Simulation summary

With r²SCAN+rVV10, we obtain for CON6 (space group Pnma) a calculated bandgap of 3.99 eV.
With DFT-HSE06, we obtain for BaZn2F6 (space group P-31m) a calculated bandgap of 7.12 eV.
With DFT-HSE06, we obtain for stannite Cu2BeSnS4 a calculated bandgap of 1.16 eV.
Calculations on ZnMn2O4 (space group I41/amd) with r²SCAN+U yield a calculated bandgap of 1.48 eV. In experiments on it, the band gap is 1.7 eV (spinel, p-type).
Calculations on CuC3N4H5S (space group P21/c) with r²SCAN+rVV10 yield a calculated bandgap of 2.59 eV.
Calculations on alpha-BaTi(PO4)2 with DFT-HSE06 yield a calculated bandgap of 4.45 eV. In the lab, BaTi(PO4)2 (phase not stated) shows a band gap of 3.8 eV (298 K).
Calculations on rocksalt PbTe (space group Fm-3m) with r²SCAN+rVV10 yield a calculated bandgap of 1.02 eV. Experiment gives PbTe (Fm-3m) a band gap of 0.31 eV (cubic, 298 K).
Calculations on RbCuO2 (space group Cmcm) with DFT-r2SCAN yield a calculated bandgap of 1.29 eV.
With DFT-r2SCAN, we obtain for Fe3Co4Ga (space group Im-3m) a calculated bandgap of 0.00 eV.
Calculations on Zr2GeTe (space group P63/mmc) with DFT-r2SCAN yield a calculated bandgap of 0.00 eV.
With DFT-HSE06, we obtain for Sr3Zr2O7 (space group I4/mmm) a calculated bandgap of 4.75 eV.
With DFT-HSE06, we obtain for NdZnAsO (space group P4/nmm) (remark: 4f levels left out) a calculated bandgap of 1.61 eV. Experimentally, it has an optical gap of 1.9 eV (roughly, at an unstated temperature, by optical measurement).